Computed values

## CsCl-type RuSi [Pm-3m], palladium dopant on a ruthenium site (Pd(Ru)), dopant: Pd, 3.12%
GGA-PBEsol results
lattice parameter along the a axis: 2.914 Å
average distance from the impurity site to the 8 nearest atoms: 2.578 Å
atomic volume change ΔΩ/Ω0: 0.433 %

## Zr3Ti2Si3 [P63/mcm]
r2SCAN meta-GGA results
lattice parameter along the a axis: 7.796 Å
c-axis lattice parameter: 5.326 Å

## modderite (CoAs)
GGA-PBE results
lattice parameter along the a axis: 5.264 Å
b-axis length: 3.495 Å
c-axis lattice parameter: 5.860 Å
calculated density: 8.248 g/cc
mean nearest-neighbor separation: 2.312 Å
minimum nearest-neighbour distance: 2.312 Å
experiment: a = 5.282, b = 3.488, c = 5.865 Å (powder X-ray diffraction, on the paper's own axes), density = 8.22 g/cm³ (300 K)

## NaCu3TiSe4 [P-43m], magnesium dopant on a sodium site (Mg(Na)), 1 in every 4 substituted
GGA-PBE results
lattice parameter along the a axis: 5.893 Å
average distance from the impurity site to the 4 nearest atoms: 2.599 Å
atomic volume change ΔΩ/Ω0: -1.208 %

## ordered Mg0.75Cd0.25F2 [Cmcm], indium dopant on a magnesium site (In(Mg)) (site 2 of 2), 1 in every 6 substituted
GGA-PBEsol results
lattice parameter along the a axis: 6.423 Å
b-axis length: 13.80 Å
c-axis lattice parameter: 6.900 Å
average distance from the impurity site to the 6 nearest atoms: 2.192 Å
atomic volume change ΔΩ/Ω0: 6.285 %

## W2MoSiGe5 [C2]
GGA-PBEsol results
lattice parameter along the a axis: 4.744 Å
b-axis length: 8.249 Å
c-axis lattice parameter: 6.728 Å
calculated density: 10.79 g/cc
mean nearest-neighbor separation: 2.607 Å
angle β between the conventional lattice vectors a and c: 90.22 degrees

## W3MoSe8 [P-6m2], As substituting for Se (site 1 of 4), 1 in 24
PBE+D3(BJ) results
lattice parameter along the a axis: 3.281 Å
c-axis lattice parameter: 25.30 Å
average distance from the impurity site to the 3 nearest atoms: 2.531 Å
atomic volume change ΔΩ/Ω0: -0.639 %

## MoSSe [P-6m2]
PBE+D3(BJ) results
lattice parameter along the a axis: 3.212 Å
c-axis lattice parameter: 24.85 Å

## ordered Bi2S1.5Te1.5, phosphorus dopant on a sulfur site (P(S)) (3-fold site) in a sheet, 1 in every 6 substituted
GGA-PBE results
lattice parameter along the a axis: 4.221 Å
b-axis length: 7.360 Å
thickness d from the bottommost to the topmost atom: 7.405 Å
average distance from the impurity site to the 3 nearest atoms: 2.742 Å
per-atom area change ΔA/A0: -0.485 %

## Hf2PtNiGe2 [R3m]
GGA-PBEsol results
lattice parameter along the a axis: 4.215 Å
c-axis lattice parameter: 20.66 Å
calculated density: 11.85 g/cc
mean nearest-neighbor separation: 2.533 Å
minimum nearest-neighbour distance: 2.482 Å

## BaCuO2 [Cmcm], N substituting for O (6-fold site), 25% N
r2SCAN meta-GGA results
lattice parameter along the a axis: 4.039 Å
b-axis length: 16.62 Å
c-axis lattice parameter: 4.002 Å
mean separation between the doped site and its nearest neighbour (NN): 1.834 Å
atomic volume change ΔΩ/Ω0: 1.901 %

## tetragonal SrSnO3 [I4/mcm]
GGA-PBE results
lattice parameter along the a axis: 5.734 Å
c-axis lattice parameter: 8.336 Å
calculated density: 6.163 g/cc
mean nearest-neighbor separation: 2.186 Å
Sn–neighbour distance averaged over the 6 closest atoms: 2.081 Å
experiment: SrSnO3 (orthorhombic, Pnma): density = 6.56 g/cm³ (powder, X-ray density)

## cubic ZnS, arsenic dopant on a sulfur site (As(S)), 1 in every 16 substituted
GGA-PBEsol results
lattice parameter along the a axis: 5.374 Å
average distance from the impurity site to the 4 nearest atoms: 2.372 Å
atomic volume change ΔΩ/Ω0: 0.892 %

## TaMoSe4 [P-6m2], iodine dopant on a selenium site (I(Se)) (next to 3 Mo), 1 in every 16 substituted
PBE+D3(BJ) results
lattice parameter along the a axis: 3.364 Å
c-axis lattice parameter: 12.62 Å
average distance from the impurity site to the 3 nearest atoms: 2.745 Å
atomic volume change ΔΩ/Ω0: 0.537 %

## Al2NP [R-3m], sulfur dopant on a phosphorus site (S(P)), 1 in every 7 substituted
r2SCAN meta-GGA results
lattice parameter along the a axis: 3.181 Å
c-axis lattice parameter: 16.24 Å
average distance from the impurity site to the 6 nearest atoms: 2.437 Å
atomic volume change ΔΩ/Ω0: 0.501 %

## Zr3Ni3Sb4 [I-43d]
GGA-PBEsol results
lattice parameter along the a axis: 9.018 Å
experiment: a = 9.062 Å (295 K, diffraction)